Simulation summary

Formula, Symmetry, lab value, Method, Formation energy [eV/atom]
orthorhombic intermetallic YAg, No. 62, YAg (Pm-3m): formation enthalpy = -53.6 kJ/mol, DFT-r2SCAN, -0.30
tetragonal intermetallic Ta3Be2, No. 127, -, DFT-r2SCAN, -0.20
tetragonal intermetallic TiWMn, No. 107, -, DFT-r2SCAN, -0.03
PbMgCo2F8, P2/m, -, r2SCAN+U, -2.71